cubic KPbF3 in Pm-3m, no. 221 was studied in PBEsol+D3, where its elastic stiffness coefficient c44 equals 2.34 GPa, its Poisson's ratio (Hill) equals 0.383, its longitudinal sound velocity v_l (polycrystalline) equals 3.807 km s⁻¹, its v_t (polycrystal) equals 1.657 km s⁻¹ and its elastic-constant Debye temperature T_D equals 201.3 K.
trigonal Co2Cu3In5 in P3m1, no. 156 (at 8 GPa) was studied in DFT (r2SCAN), where its density of states within about 0.2 eV of the Fermi energy equals 0.471 states/eV per atom, its spin polarization near the Fermi level equals -26.31 % and its maximum local spin moment equals 1.429 μ_B.
MgLa2FeSe6 in R-3 was studied in hybrid DFT (HSE06), where its calculated bandgap equals 0.00 eV.
TiTaCo in Fmmm (+4.5% biaxial strain in the (010) plane) was studied in EAM (force field), where its elastic strain energy equals 37.35 meV per atom and its average in-plane normal stress (+ tensile, − compressive) equals 8.114 GPa.
orthorhombic Ge2HfSiO8 in Pmmm, no. 47 (on the lattice of Ge2TiSiO8) was studied in hybrid DFT (HSE06), where its calculated bandgap equals 3.74 eV.
tetragonal TiPt8 in I4/mmm, no. 139 (-1% uniaxial strain along [110]) was studied in MEAM (force field), where its V/N equals 15.1 A^3/atom. In the lab, unstrained TiPt8 (I4/mmm) shows a volume of 14.96 Å³/atom (diffraction).
orthorhombic CH4N2Se in P21212, no. 18 (at 2 GPa) was studied in DD-r²SCANH, where its calculated bandgap equals 4.55 eV.
hexagonal InGaO3 in P63/mmc, no. 194 was studied in hybrid DFT (HSE06), where its calculated E_g^dir equals 3.525 eV. When InGaO3 (β-Ga2O3 type, C2/m) is measured, the band gap is 3.3 eV (approximate).
tetragonal BaSrTi2O6 in P4/mmm, no. 123 was studied in PBE0, where its calculated bandgap equals 3.93 eV. As measured, Ba0.5Sr0.5TiO3 (alloy, Pm-3m) has an optical gap of 3.2 eV (film, spin-coated at 8000 rpm on Si(100), annealed 850 C, reflectance Tauc plot).
CuAl2O4 spinel (-1% uniaxial strain along [001]) was studied in DFT (r2SCAN), where its magnetic moment equals 0.14 μ_B/atom.
Ga8Pb in I4/mmm was studied in SOGGA, where its E_form equals 0.03 eV/atom.
hexagonal Sc4GaC2Bi in P-6m2, no. 187 was studied in hybrid DFT (HSE06) (remark: without LO-TO splitting), where its highest phonon wavenumber at q = 0 (without LO–TO splitting) equals 568 cm⁻¹.
rhombohedral Pb2CoTeO6 in R-3, no. 148 was studied in hybrid DFT (HSE06), where its magnetic moment equals 0.30 μ_B/atom.
orthorhombic Sn2SeS3 in Pmc21, no. 26 (on the lattice of Pb2SeS3) was studied in DFT (r2SCAN), where its average nearest-neighbor distance equals 2.399 Å and its mean Sn-site bond distance (CN = 8) equals 3.132 Å.
triclinic C2H18CdN2O12S2 in P-1, no. 2 (+1.6% biaxial strain in the (001) plane, other dimensions held) was studied in r²SCAN+D3(BJ), where its elastic strain energy equals 1.139 meV per atom and its average in-plane normal stress (+ tensile, − compressive) equals 1.213 GPa.
CS2 in Pnma was studied in vdW-DF3-opt2 (remark: without LO-TO splitting), where its highest phonon wavenumber at q = 0 (without LO–TO splitting) equals 1518 cm⁻¹. When CS2 (Cmce) is measured, the highest zone-centre phonon is 1530 cm⁻¹ (ATR infrared).
rhombohedral BiAlO3 in R3c (+0.5% biaxial strain in the (11-20) plane) was studied in DD-r²SCANH, where its calculated E_g^dir equals 4.855 eV.
monoclinic YbIn2O4 in C2/m, no. 12 was studied in hybrid DFT (HSE06) (remark: 4f levels left out), where its calculated bandgap equals 1.91 eV.
Within hybrid DFT (HSE06), orthorhombic Mn2Au5Si in Pbam, no. 55 (remark: doubtful: it includes the strain energy of another functional's geometry) is found to have an E_form of -0.15 eV/atom.
triclinic MgGaF5 in P-1, no. 2 was studied in DFT (PBEsol) (remark: doubtful; without LO-TO splitting), where its highest phonon wavenumber at q = 0 (without LO–TO splitting) equals 888 cm⁻¹.
monoclinic La2Sc4Sb2S in Cm, no. 8 was studied in MACE-MPA-0 (machine-learned potential), where its E_form equals -0.87 eV/atom.
AlCuS2 in R-3m was studied in revTPSS, where its calculated bandgap equals 1.57 eV. As measured, AlCuS2 (chalcopyrite, I-42d) has a band gap of 3.5 eV.
Within DFT (LDA), monoclinic Al2Ge2O7 in C2/m, no. 12 (at 9 GPa) is found to have a calculated bandgap of 4.00 eV.
Within DFT (LDA), tetragonal Cs2CuAuC4 in P4/mmm, no. 123 is found to have a lowest zone-center optical phonon frequency (negative if imaginary) of 12.11 cm⁻¹.